crystal & symmetry & system & functional & result & experiment \\
\hline
ThLiKTe$_3$ & Cmcm, #63 & - & r2SCAN+rVV10 & magnitude of the Li quadrupole coupling constant 0.031 MHz; Li NQR frequency ν$_{NQR}$ (highest line) 0.016 MHz; electric field gradient V$_{zz}$ at Th 8.23 ×10²¹ V/m²; thorium electric field gradient (EFG) asymmetry parameter 0.93; magnitude of the Th quadrupole coupling constant 619 MHz; Th NQR frequency ν$_{NQR}$ (highest line) 165 MHz & - \\
K2NiZr2F12·6H2O & P21/c & - & r2SCAN+U & effective valence band density of states (300 K) 7.4e+20 cm^-3; energy separation to the next valence band of the same spin 0.00 eV; absolute VBM↑–VBM↓ separation 0.28 eV & - \\
monoclinic C₂H₂CdClN₃ & C2/c & - & r2SCAN+rVV10 & average Bader charge of Cd 1.27 e; average Bader charge of C 0.46 e; average Bader charge of N -0.59 e; average Bader charge of H 0.13 e; average Bader charge of Cl -0.67 e & - \\
In$_3$SbS$_6$ & P2$_1$/m, #11 & - & r2SCAN+rVV10 & calculated logarithmic volume derivative of the minimum direct bandgap 0.03 eV; bulk modulus (K) 31.0 GPa & - \\
AgPdBa$_2$Sb$_2$ & P-6m2, #187 & - & r2SCAN+rVV10 & Fermi-level density of states g(E$_F$) in the presence of SOC 0.25 per eV per atom & - \\
GaZnSr$_2$ & P4/mmm, #123 & - & r2SCAN meta-GGA & Fermi-level DOS projected onto Sr 4d orbitals (per eV per Sr atom) 0.57; Fermi-level DOS projected onto Zn 3d orbitals (per eV per Zn atom) 0.005; Fermi-level DOS projected onto Ga 4s orbitals (per eV per Ga atom) 0.047; Fermi-level DOS projected onto Ga 4p orbitals (per eV per Ga atom) 0.96 & - \\
Cu2CdSnTe3Se & Cm & 119Sn Mössbauer spectrum & r2SCAN+rVV10 & δ(Sn) relative to CaSnO$_3$ or SnO$_2$ 2.03 mm/s; Mössbauer quadrupole splitting of tin -0.21 mm/s; electric field gradient V$_{zz}$ at Sn 2.47 ×10²¹ V/m²; tin electric field gradient (EFG) asymmetry parameter 0.23 & - \\
Ga$_2$Pd$_6$Sr$_3$ & Im-3m, #229 & - & r2SCAN meta-GGA & CIELAB lightness 75; redness (a*) 6; yellowness (b*) 7; CIELAB chroma C* 9 & - \\
Tc2O5F4 & P21/c & - & r2SCAN+rVV10 & calculated minimum direct band gap 2.45 eV & - \\
OsLi$_5$O$_5$ & C2/m, #12 & - & r2SCAN meta-GGA & average Bader volume per Li atom 3.1 Å³; average Bader volume per Os atom 10.6 Å³; average Bader volume per O atom 15.3 Å³ & - \\
AlRh$_2$Sc$_3$ & P4/mmm, #123 & - & r2SCAN meta-GGA & worst-axis resistivity scaling figure of merit ρ$_0$ × λ 24.5 ×10⁻¹⁶ Ω m² & - \\
CaGeF$_6$ & R-3, #148 & - & r2SCAN meta-GGA & average Bader volume per Ca atom 12.0 Å³; average Bader volume per Ge atom 5.4 Å³; average Bader volume per F atom 15.9 Å³ & - \\
Ga$_3$Pt$_{12}$Fe & P4/mmm, #123 & - & r2SCAN meta-GGA & Ga 4p orbital occupancy per atom 2.1; normalized first moment of the occupied Ga 4p projected density of states about E$_F$ -4.99 eV & - \\
VNiSe$_4$ & P2/m, #10 & - & r2SCAN+rVV10 & formation energy from the elements -0.5 eV atom⁻¹ & - \\
Sn$_4$Mg$_4$La$_3$ & Immm, #71 & - & r2SCAN meta-GGA & La 5d orbital occupancy per atom 2.3; normalized first moment of the occupied La 5d projected density of states about E$_F$ -2.14 eV; La 4f orbital occupancy per atom 0.1; normalized first moment of the occupied La 4f projected density of states about E$_F$ -1.41 eV; Sn 5s orbital occupancy per atom 1.5; normalized first moment of the occupied Sn 5s projected density of states about E$_F$ -7.71 eV & - \\
Pb$_4$La$_5$ & Pnma, #62 & - & r2SCAN meta-GGA & formation energy from the elements -0.8 eV atom⁻¹ & formation enthalpy -621.3 kJ/mol, or -0.7155 eV/atom (300 K, direct isoperibol calorimetry) \\